Calculated properties

Calculations on In4Al3N2Sb5 in R3m with MACE-MPA-0 (machine-learned potential) (remark: without LO-TO splitting) yield a highest optical phonon frequency at Γ of 682 cm-1.

Calculations on Cd3Zn2Se2Te3 in R3m with M06-SX yield a calculated Eg (direct) of 1.243 eV.

Calculations on Ag3TiF7 in R3m (+2% uniaxial strain along [11-20], other dimensions held) with DFT-PBEsol yield an elastic strain energy of 1.364 meV atom⁻¹ and a uniaxial tensile stress (negative in compression) of 1.603 GPa.

Calculations on BeCd2Se3 in P3m1 with DFT-HSE06 yield a calculated Eg (direct) of 1.878 eV.

Calculations on Co2WSi3 in P-4m2 with DFT-PBEsol yield a lowest Γ-point phonon frequency excluding acoustic modes (imaginary reported as negative) of 193.6 cm-1.

Calculations on MgZnO2 in P-6m2 (at 4 GPa) with SevenNet-l3i5+D3(BJ) (machine-learned potential) yield a volume per atom of 11.0 Å³ per atom.

Calculations on BaB2SiTe6 in P1 (on the lattice of BaB2SiSe6) with DFT-HSE06 yield a lowest Γ-point phonon frequency excluding acoustic modes (imaginary reported as negative) of 62.50 cm-1.

With DFT-r2SCAN, we obtain for Cu7Ge in Fm-3m a ρ of 9.048 g/cm³, a mean distance to the closest neighbouring atom of 2.561 Å, a unit-cell edge length a of 7.242 Å and a Ge-site bond length averaged over the 12 nearest neighbours of 2.561 Å.

With DFT-HSE06, we obtain for GaAsS4 in I-4 a calculated band gap Eg of 2.92 eV.

With MACE-MPA-0 (machine-learned potential), we obtain for VRh in Cmcm a Hill shear modulus of 81.52 GPa, an E_VRH of 215.1 GPa, a Poisson's ratio (Hill) of 0.320, a vL (polycrystal) of 5.749 km/s, a polycrystalline transverse sound velocity of 2.961 km/s and a Debye temperature (elastic) of 412.2 K.

With DFT-PBEsol, we obtain for Y2BiO2 in I4/mmm a volume per atom of 19.6 Å³ per atom.

With rMS-RPBEl, we obtain for Pt5Al3 in Cmmm (remark: doubtful: it includes the strain energy of another functional's geometry) an enthalpy of formation of -0.98 eV atom⁻¹. Experiment gives Pt5Al3 (Pbam) a formation enthalpy of -704 kJ/mol (quoted from the de Boer and Pretorius compilations).